Simulation summary

We ran r2SCAN+SOC on Ti2TaMo3 in Cmm2 and found that its formation energy per atom is 0.0 eV atom⁻¹.

We ran TPSS on RbClF in I4/mmm and found that its effective mass of electrons is 1.88 m_0.

When 2H delafossite YCuO2 is calculated with DD-RSH-CAM, the calculated minimum direct energy gap is 5.167 eV.

When Cu2IrAg in P4/mmm is calculated with HSE06 (remark: doubtful), the average electron speed at the Fermi level is 6.034 10⁵ m/s.

In experiments on FePd3 (Cu3Au type, Pm-3m), the ordered moment is 3.1 μB (for Fe, atomically ordered, neutron diffraction). When FePd3 in I4/mmm is calculated with LDA, the mean density of states in a window of roughly ±0.2 eV centred on E_F is 0.854 states/eV per atom, the average electron speed at the Fermi level is 2.747 10⁵ m/s, the spin polarization ratio near the Fermi energy is -43.67 % and the largest atomic spin magnetic moment is 3.137 μ_B.

When Ta2Cu3IrAl2 in P4mm (fixed Ta2Ru3IrAl2 cell) is calculated with PBEsol, the mean density of states in a window of roughly ±0.2 eV centred on E_F is 0.607 states/eV per atom.

We ran PBEsol+SOC on LaAuPdGe2 in I-4m2 (remark: doubtful: it includes the strain energy of another functional's geometry) and found that its formation energy per atom is -0.8 eV atom⁻¹.

When VP2 in C2/m is calculated with BEEF-vdW, the formation energy per atom is -0.6 eV atom⁻¹.

We ran PBEsol on In3NAsSb in Cm and found that its lattice constant a is 7.055 Å, its lattice parameter b is 4.097 Å, its unit-cell parameter c is 10.54 Å, its ρ is 6.055 g cm⁻³, its ⟨d_NN⟩ is 2.434 Å and its mean bond length at the As site for 4-fold coordination is 2.582 Å.

When Zn2InN in P63/mmc is calculated with PET-MAD-S 1.6 (machine-learned potential) (remark: without LO-TO splitting), the highest optical phonon frequency at Γ is 381 cm^-1.

We ran PBEsol on Y3Rh2Ag in P4/mmm (+1.5% (001) biaxial strain, out-of-plane dimension fixed) (remark: doubtful) and found that its mean density of states in a window of roughly ±0.2 eV centred on E_F is 0.738 states/eV per atom and its E(ε) − E(0) is 6.292 meV atom⁻¹.

When unstrained HgS (F-43m) is measured, the volume is 25.05 Å³/atom (diffraction). We ran PBEsol+D3 on metacinnabar (HgS) ([001] axis strained uniaxially by -1%) and found that its volume is 24 Å3/atom.

When KHClI in Pm (at 4 GPa) is calculated with r2SCAN, the total (electronic + ionic) dielectric constant is 10.

When Mg3Y3ZnSi2 in P-62m is calculated with PBEsol (remark: without LO-TO splitting), the highest optical phonon frequency at Γ is 303 cm^-1.

We ran r2SCAN on CdB2GeO6 in R-3 (fixed MgB2GeO6 cell) and found that its ⟨d_NN⟩ is 1.487 Å and its average distance from the Cd site to its 6 nearest neighbors is 2.204 Å.

When YAgS2 in P3m1 is calculated with r2SCAN, the formation energy per atom is -1.6 eV atom⁻¹.